{"compound": "NiZnInSn", "space_group": "P3m1, no. 156", "method": "DFT-PBE", "volume per atom [Å3/atom]": 19.7}
{"compound": "RuIrCuNi", "space_group": "P4mm, no. 99", "method": "DFT-PBEsol", "DOS near EF (about ±0.2 eV) [states/eV per atom]": 0.870, "average vF [10⁵ m/s]": 3.368, "Drude ħω_p (rms average over x, y and z) [eV]": 5.154, "Drude plasma frequency for light polarized in the basal plane [eV]": 5.596, "free-carrier plasma energy in the c direction [eV]": 4.130, "direction-averaged ρλ [10⁻¹⁶ Ω m²]": 8.434}
{"compound": "BaSrHf2O6", "space_group": "P4/mmm, no. 123", "system": "+2% (001) biaxial strain", "method": "DFT-PBE", "CBM effective mass [m0]": 0.50}
{"compound": "SnO2", "space_group": "P42/nmc", "expt.": "SnO2 (rutile, P42/mnm): highest zone-centre phonon 779.2 cm⁻¹ (powder, Raman)", "method": "SevenNet-l3i5 (machine-learned potential)", "remark": "without LO-TO splitting", "highest phonon wavenumber at q = 0 (without LO–TO splitting) [cm-1]": 676}
{"compound": "AgCuSn", "space_group": "I4/mmm, no. 139", "method": "DFT-r2SCAN", "DOS near EF (about ±0.2 eV) [states/eV per atom]": 0.305}
{"compound": "alpha-LiH2N", "system": "shear strain of +0.75% between the [001] and [110] directions", "method": "DFT-PBEsol", "avg. NN distance rNN [Å]": 1.295, "minimum first-shell distance around H [Å]": 1.036, "d_max from H to its first coordination shell [Å]": 1.038}
{"compound": "PbSnO3", "space_group": "Amm2, no. 38", "system": "+2.25% (010) biaxial strain", "expt.": "unstrained PbSnO3 (Fd-3m): band gap 2.8 eV (powder, UV-vis diffuse reflectance)", "method": "DFT-PBEsol", "computed band gap Eg [eV]": 0.77}
{"compound": "PbGe11", "space_group": "P3m1, no. 156", "method": "DFT-PBEsol", "DOS near EF (about ±0.4 eV) [states/eV per atom]": 0.132}